DFT results

PBE run on L10 NiPt (110) surface, 3.8 Å film finished: magnetization M = 0.6 μB per atom
PBEsol run on hcp Co (P63/mmc), (10-10) surface, 13.0 Å film finished: magnetization M = 1.7 μB per atom
LDA run on Cu3Au-type Ni₃Pt finished: magnetization M = 0.6 μB per atom [expt.: saturation moment per atom 0.38 μB (Cu3Au type (L1_2), ordered, annealed, ordered; extrapolated to 0 K)]
PBEsol run on orthorhombic CoPd (No. 59) finished: magnetization M = 1.1 μB per atom [expt.: CoPd (alloy, Fm-3m): saturation moment per atom 1.165 μB (magnetic induction)]
PBEsol run on MnTe, (110) film, about 10 Å thick, with Zn for the outermost Mn finished: magnetization M = 1.2 μB per atom
PBE run on trigonal Fe₂Ni (101̄1) surface (No. 164), 9.9 Å film finished: magnetization M = 2.0 μB per atom
LDA run on Fe3Co2Pt (P4/mmm), (110) surface, 7.8 Å film finished: magnetization M = 2.0 μB per atom
PBE run on tetragonal RuRhCo₂ (No. 123) finished: magnetization M = 0.6 μB per atom